At the PBE0@PBE level, InGaAl2O6 (Cm) shows a calculated smallest direct gap of 5.324 eV.
According to HSE06@PBE, BaSrZr2O6 (Pmm2) (-3% axial strain in the [100] direction) has a calculated smallest direct gap of 5.591 eV.
According to DFT (r2SCAN), In3PAs2 (P3m1) (remark: doubtful: the gap is so narrow that the bands may be crossed or inverted) has a calculated smallest direct gap of 0.110 eV. In experiments on In3PAs2 (alloy, F-43m), the band gap is 0.7 eV (0 K, transmission edge and photoluminescence).
At the DFT (PBEsol) level, Sr2ZrTiO6 (I4/m) (-0.75% axial strain in the [110] direction) shows a calculated smallest direct gap of 2.712 eV.
At the GW (G0W0 from PBE) level, CuAlTi2O6 (R3) shows a calculated smallest direct gap of 1.889 eV.
According to HSE06@PBE, InAl5P6 (Cm) (-2% axial strain in the [010] direction) has a calculated smallest direct gap of 2.671 eV.
According to PBE+D3, Al4TeSe2S (P3m1) (fixed Ga4TeSe2S cell) has a calculated smallest direct gap of 1.364 eV.
At the DFT (LDA) level, ordered Ge0.625Si0.375 (Cm) ((001) biaxial strain, ε = +1%) (remark: doubtful: the gap is so narrow that the bands may be crossed or inverted) shows a calculated smallest direct gap of 0.168 eV.
According to r2SCAN+rVV10, ScGaSe2Te (R3m) has a calculated smallest direct gap of 1.525 eV.
According to DFT (LDA), M'-type yttrium tantalate has a calculated smallest direct gap of 4.355 eV. When YTaO4 (C2/c) is measured, the band gap is 5.0 eV (transmittance).
At the DFT (PBEsol) level, Sc2GaAlO6 (P-6m2) (-1.5% axial strain in the [1-100] direction) shows a calculated smallest direct gap of 3.367 eV.
According to HSE06@PBE, SrCaSTe (R3m) has a calculated smallest direct gap of 3.218 eV.
At the HSE06@PBE level, Hf3SiO8 (Immm) (-1.6% uniaxial strain along [010]) shows a calculated smallest direct gap of 4.602 eV.
At the AM05 level, Al6P5As (P3m1) (+1% biaxial strain in the (0001) plane) shows a calculated smallest direct gap of 2.193 eV.
According to DFT (PBEsol), CuAu-ordered GaP0.5As0.5 (P-4m2) ((100) biaxial strain, ε = +2%) has a calculated smallest direct gap of 0.653 eV. In the lab, GaP0.5As0.5 (alloy, F-43m) shows a smallest direct gap of 2.04 eV (polycrystal, 1e+17 carriers per cm³, 300 K, electroreflectance).
According to DFT (PBEsol), LaCuOSe (lanthanum copper oxyselenide) (P4/nmm) (+2% (110) biaxial strain, out-of-plane dimension fixed) has a calculated smallest direct gap of 1.212 eV. As measured, unstrained LaCuOSe (ZrCuSiAs type, P4/nmm) has a band gap of 2.8 eV.
According to GW (G0W0 from PBE), ordered Ba0.5Sr0.5F2 (P4/nmm) has a calculated smallest direct gap of 9.880 eV.
At the GW (G0W0 from PBE) level, tetragonal germanium dioxide (pressure: 12 GPa) shows a calculated smallest direct gap of 4.426 eV. When GeO2 (rutile, P42/mnm) at ambient pressure is measured, the band gap is 4.68 eV.
At the GW (G0W0 from PBE) level, CsSnIBr2 (P4/mmm) shows a calculated smallest direct gap of 0.961 eV. As measured, CsSnIBr2 (alloy, Pm-3m) has a band gap of 1.65 eV (optical absorption onset).
At the PBE0@PBE level, Zr2GeSiO8 (Cmmm) shows a calculated smallest direct gap of 3.944 eV.
At the GW (G0W0 from PBE) level, K2TaNbO6 (Fm-3m) shows a calculated smallest direct gap of 2.741 eV.
At the DFT (PBE) level, LaSi2TaO8 (I-4m2) shows a calculated smallest direct gap of 3.211 eV.
According to GLLB-SC, an atomically thin sheet of WSeTe (ΔL/L_0 = +2% along the in-plane direction orthogonal to a shortest lattice vector, other dimensions clamped) has a calculated smallest direct gap of 1.812 eV.
At the PBE0 level, Ba3GeSe4 (Pm-3m) shows a calculated smallest direct gap of 2.418 eV.